Simulation summary

| Formula | Space group | Case | Functional | Remark | Result | observed |
|---|---|---|---|---|---|---|
| BiScGeTe4 | P21/m, no. 11 | - | r2SCAN | - | heat of formation -0.6 eV per atom | - |
| ZrSiSe | P4/nmm, no. 129 | - | LDA | - | V/N 18 Å3/atom | volume = 18.30 Å³/atom (diffraction) |
| AlGeTaN4 | P21/m, no. 11 | (001) face | r2SCAN+rVV10 | - | ionization potential 6.9 eV | - |
| La2W2C3 | C2/m, no. 12 | - | r2SCAN | - | V/N 17 Å3/atom | - |
| TlPb2BrCl6 | P21/m, no. 11 | - | r2SCAN+rVV10 | - | density 5.28 g/cm³; atomization energy per atom 2.96 eV per atom | - |
| magnetoplumbite-type CaAl12O19 | - | - | DD-r2SCANH | - | difference between the lowest direct and fundamental band gaps (E_dir − Eg) in DD-r2SCANH 0.00 eV | - |
| SrNb2O3(PO4)2 | R32, no. 155 | - | r2SCAN | - | heat of formation -2.8 eV per atom | - |
| Sc3Mn3SiAs2 | P-62m, no. 189 | - | r2SCAN | - | heat of formation -0.9 eV per atom | - |
| Na16W5Mo3O32 | P-43m, no. 215 | - | BEEF-vdW | - | density 4.37 g/cm³ | - |
| RbLi2Sb | Fm-3m, no. 225 | - | r2SCAN+rVV10 | - | density 3.67 g/cm³; atomization energy per atom 2.27 eV per atom | - |
| LiScF4 | I41/a, no. 88 | - | r2SCAN | - | density 3.42 g/cm³; E_compound − E_competing phases -9 meV per atom; atomization energy per atom 5.42 eV per atom | - |
| Si: silicon with 2 B, 1 F and 1 H added, and 1 Si removed, in charge state −1, structure e5d2c8 | - | - | Our DFT code (PBEsol) | - | energy relative to the starting structure -0.93 eV | - |
| B2 LaIn | - | (211) face | r2SCAN | - | surface formation energy 0.9 J m⁻² | - |
| C54 TiGe2 | - | (001) face | r2SCAN | - | E_vac − EF 4.2 eV | - |
| Sr2ScSn2 | Cmmm, no. 65 | - | r2SCAN | - | V/N 33 Å3/atom | - |
| Zr3Si5–Si junction (In fraction 1/3 in atomic layer 1, doping density N = 2.5 × 10²⁰ cm⁻³) | - | - | VASP (PBE) | - | n-type SBH 0.0919 eV; depth of the Fermi energy within the bands of the slab itself 0.00 eV; base-10 logarithm of the contact resistivity to p-type material -8.42 Ω cm² | - |
| LaZrAs | I4/mmm, no. 139 | - | r2SCAN+rVV10 | - | heat of formation -1.1 eV per atom | - |
| SrMo2As2 | I4/mmm | - | r2SCAN | - | surface energy for the energetically favored orientation and termination 0.68 J m⁻²; work function ϕ of the energetically favoured termination of the easiest-to-form crystal face 1.96 eV | - |
| GaN: GaN with 1 C, 1 Mg and 1 H added, and 1 Ga and 2 N removed, structure 037d76 | - | - | Our DFT code (PBEsol) | - | energy relative to the starting structure -0.41 eV | - |
| Cu2Al2SeS3 | Pm, no. 6 | - | HSE06+D3 | - | heat of formation -0.9 eV per atom | - |
| Ir2B2O | I4/mmm, no. 139 | - | PBE | - | density 9.98 g/cm³; E_compound − E_competing phases 303 meV per atom; atomization energy per atom 6.66 eV per atom; density of states at the Fermi energy 0.58 per eV per atom | - |
| hexagonal LiIO3 | - | - | r2SCAN+rVV10 | - | density 4.67 g/cm³; E_compound − E_competing phases -62 meV per atom; atomization energy per atom 3.38 eV per atom | density = 4.5 g/cm³ (point group 6) |
| BaSbO2Cl | Cmcm, no. 63 | - | HSE06 | - | computed E_gap 4.0 eV | - |
| LiZrGa2 | P4/mmm, no. 123 | - | r2SCAN+rVV10 | - | V/N 16 Å3/atom | - |
| half-Heusler HfPtGe | F-43m | - | HSE06 | - | computed E_gap 1.5 eV | - |
| CaCuSi | P63/mmc, no. 194 | (0001) face, a different cut | r2SCAN | - | surface formation energy 1.3 J m⁻² | - |
| WAlB | Cmcm | - | r2SCAN+rVV10 | - | V/N 11 Å3/atom | - |
| PrNiH3 | Cmcm | compare: mixture | PBEsol | 4f levels left out | PBEsol equilibrium volume 10.31 Å3/atom; E_f (PBEsol) -0.475 eV per atom | - |
| KTa3SnSb4 | P6/mmm, no. 191 | - | r2SCAN+rVV10 | - | V/N 29 Å3/atom | - |
| Ba2PtAg | Pmn21, no. 31 | (010) face | r2SCAN | - | surface formation energy 0.5 J m⁻² | - |
| CsCeRh5As2 | P4/mmm, no. 123 | - | PBE | - | density 8.12 g/cm³; E_compound − E_competing phases 36 meV per atom; atomization energy per atom 4.99 eV per atom; density of states at the Fermi energy 0.66 per eV per atom | - |
| YPt2Si | Pnma | - | r2SCAN | - | V/N 17 Å3/atom | - |